Computed values

* Sc2Cu2Al2InSn (Cmmm, orthorhombic), +1.5% biaxial strain in the (100) plane: r2SCAN density of states N(E) averaged over approximately EF ± 0.2 eV 0.420 states/eV per atom, energy difference ΔE with respect to the unstrained lattice 3.868 meV per atom, mean in-plane normal stress in the tension-positive convention 2.277 GPa
* Cu2HgGeS4 (C2): PBEsol mean atomic volume 19.6 A^3/atom; vs experimental value: Cu2HgGeS4 (I-42m): volume = 19.84 Å³/atom (diffraction)
* Hf3TiC2S2 (P-3m1, trigonal), -1.2% biaxial strain in the (0001) plane: PBEsol (remark: doubtful: the average over energy may be far from the value at the Fermi level itself, and can even change the other way) density of states N(E) averaged over approximately EF ± 0.4 eV 0.200 states/eV per atom
* SrTaB4 (P6/mmm, hexagonal): SOGGA density of states N(E) averaged over approximately EF ± 0.2 eV 0.268 states/eV per atom